Computed values

DFT-LDA gives tetragonal lead(II) titanate ((110) plane strained biaxially by +1.6%) a mean atomic volume of 12.4 Å3/atom. Measurements on unstrained PbTiO3 (P4mm) find a volume of 12.67 Å³/atom (158 K, diffraction).
PET-OMat-S (machine-learned potential) gives monoclinic Co7NiTa4 in C2/m, #12 an isotropic shear modulus μ (Hill approximation) of 113.3 GPa, a Hill Young's modulus E_H of 289.4 GPa, a ν_H of 0.277, a longitudinal sound velocity v_l (polycrystalline) of 5.298 km s⁻¹, a shear sound speed (polycrystalline) of 2.945 km s⁻¹ and a Debye temperature from elastic wave velocities of 419.0 K.
GGA-PBEsol predicts that tetragonal CrO6Te in P4cc, #103 (under 2.5 GPa) has a mean atomic volume of 11.9 Å3/atom.
DFT-LDA predicts that WMoIrAg in Pmm2 (+1.6% uniaxial strain along [100]) has a longest Mo bond length in the first coordination shell of 2.821 Å and a mean transverse normal strain of -0.411 %.